First-principles data

[r²SCAN+U] MnO (Cmmm): heat of formation = -1.92 eV/atom [measured: MnO (Fm-3m): formation enthalpy = -385.2 kJ/mol, or -1.996 eV/atom (powder, tabulated thermochemical value)]
[a fit to the RPA's screening (on r²SCAN's bands)] RbCdP (P-6m2): inverse screening length μ = 1.14 Å⁻¹
[HSE06] SrAg2Ta2O7 (I4/mmm): calculated minimum direct band gap = 2.89 eV
[r²SCAN+rVV10] rock-salt CdS (Fm-3m): density = 6.00 g/cm³, energy relative to competing phases = 38 meV/atom, E_coh per atom = 2.95 eV/atom [measured: CdS (P63mc): cohesive energy = 538 kJ/mol (heats of formation); CdS (wurtzite, zincblende): density = 4.82 g/cm³ (300 K)]
[r²SCAN] AgAsO3 (R-3): net spin moment = 0.00 Bohr magnetons per atom
[r²SCAN+rVV10] CsCoFeO4 (I-4): net spin moment = 1.43 Bohr magnetons per atom
[r²SCAN+rVV10] Ba2As (I-42d): heat of formation = -1.13 eV/atom
[r²SCAN] LiAlSeBr2 (C222): heat of formation = -1.38 eV/atom
[r²SCAN+U+rVV10] CoMo(OH)6 (P2_1) (remark: the magnetic order is undecided): net spin moment = 0.07 Bohr magnetons per atom
[PBE] Mn3Si (Pm-3n): net spin moment = 0.00 Bohr magnetons per atom
[PBE] HfPd3 (Pm-3m): atomic volume = 16.2 Å3/atom [measured: HfPd3 (P63/mmc): volume = 15.57 Å³/atom (diffraction)]
[PBE] BaSbO2Cl (Cmcm): atomic volume = 21.8 Å3/atom [measured: volume = 20.63 Å³/atom (diffraction)]
[PBE0] Cs2ZrF6 (P-3m1): calculated energy band gap = 10.06 eV
[HSE06] MnBO3 (C2/c): calculated energy band gap = 2.70 eV
[PBE] HgCo2S4 (Fd-3m): heat of formation = -0.34 eV/atom
[r²SCAN] BaAu8As (Immm): atomic volume = 21.2 Å3/atom
[vdW-DF3-opt2] AuIrS2 (R-3m): atomic volume = 19.2 Å3/atom
[r²SCAN] LaTiTaO6 (P312): atomic volume = 13.5 Å3/atom
[HSE06] a-type KCuF3: maximum local magnetic moment = 0.81 μB, saturation magnetic polarisation Js = 0.00 T, energy of the lowest non-ferromagnetic order relative to the ferromagnetic state = -28 meV per magnetic atom [measured: ordered moment = 0.49 μB (for Cu)]
[r²SCAN] K3FeO4 (Fmm2): mass loss as O2 in the first decomposition step = 4.5 %
[r²SCAN+U] MnRe2O8 (P-3m1): maximum local magnetic moment = 4.21 μB, saturation magnetic polarisation Js = 0.00 T, energy of the lowest non-ferromagnetic order relative to the ferromagnetic state = -3 meV per magnetic atom
[r²SCAN] LuNi3Zn2 (P6/mmm): bulk modulus B0 = 141 GPa
[r²SCAN] YNb2V2Fe8 (P6/mmm): atomic volume = 14.2 Å3/atom
[r²SCAN] Rb2AuSn (Cmcm): atomic volume = 39.9 Å3/atom